Calculated properties

vdW-DF3-opt1 predicts that CuPdRhZr [No. 47] has a V/N of 14.9 Å³ per atom.
PET-MAD-S 1.6 (machine-learned potential) predicts that ZnCu$_2$I$_4$ [No. 121] has a V/N of 31.0 Å³ per atom.
PET-OMat-S (machine-learned potential) predicts that ordered HgSe$_{0.75}$S$_{0.25}$ [No. 38] has a V/N of 31.5 Å³ per atom.
DFT-PBEsol gives Mo$_2$V$_5$ [No. 139] (under an applied pressure of 5 GPa) a V/N of 13.3 Å³ per atom.
DFT-PBEsol gives LiGaSi2O6 [C222] a V/N of 13.5 Å³ per atom. In experiments on LiGaSi2O6 (P21/c), the volume is 10.08 Å³/atom (273 K, diffraction).
DFT-HSE06 gives In4Al2AsPSb4 [C2] a V/N of 30.1 Å³ per atom.
DFT-HSE06 predicts that Ca2ScRuO6 [Fm-3m] (remark: not the ground state) has a V/N of 12.2 Å³ per atom.
HISS gives MnTiBa$_2$O$_6$ [No. 225] (remark: not the ground state) a V/N of 12.0 Å³ per atom.
DFT-PBEsol predicts that SnAl$_2$Te [No. 122] has a V/N of 30.0 Å³ per atom.
DFT-r2SCAN gives Sn$_2$MoHfS$_8$ [No. 12] (+0.75% biaxial strain parallel to (010)) a V/N of 23.4 Å³ per atom.
DFT (LDA) gives NiMg$_2$Si [No. 194] a V/N of 15.0 Å³ per atom.
DFT-PBEsol gives NiCoHfSi$_3$ [No. 160] (under an applied pressure of 6 GPa) a V/N of 13.9 Å³ per atom.
PET-OMAD-S+D3(BJ) (machine-learned potential) gives ordered Mg$_{0.4}$Zn$_{0.6}$S [No. 44] a V/N of 19.9 Å³ per atom.
DFT (LDA) gives CuAg$_2$Mg [No. 139] (+2.4% biaxial strain parallel to (110)) a V/N of 15.5 Å³ per atom.
r²SCAN+rVV10 predicts that Cd$_3$Ca$_2$SrO$_6$ [No. 12] has a V/N of 13.7 Å³ per atom.
rVV10 gives Ge3S2SeTe3 [R3] a V/N of 27.0 Å³ per atom.
rMS-RPBEl predicts that Ra4SbP3H4 [R3m] has a V/N of 29.4 Å³ per atom.
DFT-r2SCAN gives Al$_2$B$_3$N$_4$Sb [No. 44] a V/N of 10.7 Å³ per atom.
DFT-PBEsol predicts that SnY$_2$N [No. 166] has a V/N of 20.2 Å³ per atom.
DFT-PBEsol predicts that WZrN$_2$ [No. 174] has a V/N of 11.5 Å³ per atom.
r²SCAN+SOC gives ZnAgAu$_2$ [No. 123] (under an applied pressure of 16 GPa) a V/N of 14.9 Å³ per atom.
DFT-r2SCAN predicts that Hf$_2$GeN$_4$ [No. 122] has a V/N of 12.7 Å³ per atom.
DFT-r2SCAN gives Hg$_3$S$_2$Te [No. 156] a V/N of 29.0 Å³ per atom.
DFT-r2SCAN gives ordered AlP$_{0.25}$As$_{0.25}$Sb$_{0.5}$ [No. 25] a V/N of 25.3 Å³ per atom.